{"compound": "C2H2N6O4", "space_group": "P21/c", "system": "at 6 GPa", "method": "BEEF-vdW", "atomic volume [A^3/atom]": 10, "measured": "C2H2N6O4 (P21/c) at ambient pressure: volume 11.47 Å³/atom (293 K, diffraction)"}
{"compound": "Pt3NiS8", "space_group": "R-3m", "system": "+2.4% biaxial strain in the (10-10) plane, other dimensions held", "method": "HSE06+D3", "calculated energy gap [eV]": 0.9}
{"compound": "Zr2TeSe", "space_group": "Amm2", "method": "r2SCAN", "atomic volume [A^3/atom]": 22}
{"compound": "BGaN2", "space_group": "P3m1", "system": "-2% biaxial strain in the (0001) plane", "method": "WC", "electron effective mass [m0]": 0.40}
{"compound": "C2H5N3O3", "space_group": "Cc", "method": "r2SCAN+D3(BJ)", "electron effective mass [m0]": 2.24}
{"compound": "anticotunnite Li2S", "method": "r2SCAN", "atomic volume [A^3/atom]": 15, "measured": "Li2S (Fm-3m): volume 15.62 Å³/atom (diffraction)"}
{"compound": "B2Ba2CoO6", "space_group": "R-3m", "method": "r2SCAN", "spin polarization near E_F [%]": -100, "highest spin moment of any atom [μB]": 2.682}
{"compound": "Y2ScGaO6", "space_group": "R-3", "method": "r2SCAN", "crystal density [g/cm^3]": 5.413, "average nearest-neighbor distance [Å]": 2.041, "unit-cell parameter a [Å]": 5.558, "c-axis lattice parameter [Å]": 13.36, "average of the 6 shortest interatomic distances from the Ga site [Å]": 1.983}
{"compound": "Hg7Cu", "space_group": "Fmmm", "method": "HSE12s", "D(E) averaged from about 0.2 eV below to about 0.2 eV above E_F [states/eV per atom]": 0.357}
{"compound": "Nb4Rh5V", "space_group": "P4/mmm", "system": "-0.75% biaxial strain in the (001) plane", "method": "r2SCAN", "remark": "doubtful", "strain-induced change in total energy [meV atom⁻¹]": 1.957}
{"compound": "Ba2OTe", "space_group": "P4/nmm", "system": "-3% biaxial strain in the (001) plane", "method": "MACE-MPA-0+D3(BJ) (machine-learned potential)", "atomic volume [A^3/atom]": 30, "measured": "unstrained Ba2OTe (P4/nmm): volume 31.49 Å³/atom (200 K, diffraction)"}
{"compound": "InPd2SbTi2", "space_group": "Ama2", "system": "at 2.5 GPa", "method": "HSE06", "calculated minimum direct band gap [eV]": 0.758}
{"compound": "FeO6RuSr", "space_group": "P-31c", "method": "PBEsol", "remark": "doubtful", "net spin moment [μB/atom]": 0.0}
{"compound": "Ag2AlTe4Zn", "space_group": "Ama2", "method": "HSE06", "remark": "doubtful: it includes the strain energy of another functional's geometry", "total energy with respect to the I-4-ordered phase [meV atom⁻¹]": 10.10}
{"compound": "B1 InN", "method": "LDA", "bulk modulus K [GPa]": 189, "measured": "bulk modulus 170 GPa (rocksalt)"}
{"compound": "tetragonal SiU3", "method": "PBEsol", "E_f [eV/atom]": -0.2, "measured": "formation enthalpy -100 kJ/mol (fluorine bomb calorimetry)"}
{"compound": "FeGaMo", "space_group": "I4mm", "method": "r2SCAN", "remark": "doubtful", "crystal density [g/cm^3]": 9.437, "average nearest-neighbor distance [Å]": 2.489, "unit-cell parameter a [Å]": 2.833, "c-axis lattice parameter [Å]": 9.711, "average of the 13 shortest interatomic distances from the Mo site [Å]": 2.725}
{"compound": "B2CaSe6Sr2", "space_group": "C2/m", "method": "N12", "E_f [eV/atom]": -1.0}
{"compound": "CSi8Sn", "space_group": "R3m", "system": "-2.4% uniaxial strain along [11-20]", "method": "optB86b-vdW", "D(E) averaged from about 0.2 eV below to about 0.2 eV above E_F [states/eV per atom]": 0.119}
{"compound": "Hf2MnPt9", "space_group": "P4/mmm", "system": "no spin", "method": "HSE06", "calculated energy gap [eV]": 0.0}
{"compound": "K2Na3Br5", "space_group": "C2/m", "method": "PBEsol", "electron effective mass [m0]": 0.35}
{"compound": "CoNi4", "space_group": "I4/m", "system": "+3% shear strain between [110] and [001]", "method": "r2SCAN", "D(E) averaged from about 0.2 eV below to about 0.2 eV above E_F [states/eV per atom]": 1.144, "spin polarization near E_F [%]": -75.47, "highest spin moment of any atom [μB]": 2.004, "strain-induced change in total energy [meV atom⁻¹]": 4.330, "shear stress τ [GPa]": 4.435}
{"compound": "Mg3Cu4In", "space_group": "I4/mmm", "method": "PBEsol", "elastic stiffness coefficient c33 [GPa]": 114.6, "elastic stiffness coefficient c44 [GPa]": 74.99, "Poisson's ratio (Hill)": 0.264, "longitudinal sound velocity v_l (polycrystalline) [km/s]": 4.964, "polycrystalline transverse sound velocity [km/s]": 2.813, "Debye temperature from elastic constants [K]": 375.9}
{"compound": "Ga5NiTaTi", "space_group": "P4/mmm", "method": "PBEsol", "remark": "without LO-TO splitting", "highest phonon wavenumber at q = 0 (without LO–TO splitting) [1/cm]": 307}
{"compound": "AlB2-type PuB2", "space_group": "P6/mmm", "system": "+3% uniaxial strain along [0001]", "method": "PBEsol+SOC", "remark": "not the ground state", "net spin moment [μB/atom]": 1.0}
{"compound": "C8H6N2O2S4", "space_group": "P-1", "system": "at 4 GPa", "method": "LDA", "calculated energy gap [eV]": 0.7}
{"compound": "CaSe4W", "space_group": "I41/a", "method": "GW (G0W0 from r2SCAN)", "calculated energy gap [eV]": 1.3}
{"compound": "ClPTa", "space_group": "Cm", "system": "+1% biaxial strain in the (001) plane", "method": "vdW-DF-C09", "D(E) averaged from about 0.2 eV below to about 0.2 eV above E_F [states/eV per atom]": 0.354, "strain-induced change in total energy [meV atom⁻¹]": 1.699, "direction-averaged in-plane stress σ_ip (positive for tension) [GPa]": 1.562}
{"compound": "Ca2HfTiO6", "space_group": "I4/m", "method": "SevenNet-0 (machine-learned potential)", "atomic volume [A^3/atom]": 12}
{"compound": "Bi2ClGdO4", "space_group": "P4/mmm", "system": "-1% biaxial strain in the (001) plane", "method": "HSE06", "atomic volume [A^3/atom]": 17, "measured": "unstrained Bi2ClGdO4 (P4/mmm): volume 16.75 Å³/atom (diffraction)"}
{"compound": "orthorhombic perovskite MgO3Ti", "space_group": "Pnma", "method": "HSE06", "calculated energy gap [eV]": 4.0, "measured": "MgO3Ti (R-3): band gap 3.7 eV (298 K)"}
{"compound": "Ag6Cu", "space_group": "C2/m", "method": "vdW-DF2", "calculated energy gap [eV]": 0.0}